Experimentally, FePt (P4/mmm) has an ordered moment of 2.8 μB (for Fe, by neutron diffraction, on a bulk sample).
Q: What does HSE give for L10 FePt (P4/mmm) (at 6 GPa)?
A: The near-Fermi-level density of states (DOS, window half-width ≈ 0.2 eV) is 0.403 states/eV per atom, the spin polarization around the Fermi energy is -47.65 % and the largest single-site spin moment (m_max) is 3.470 μ_B.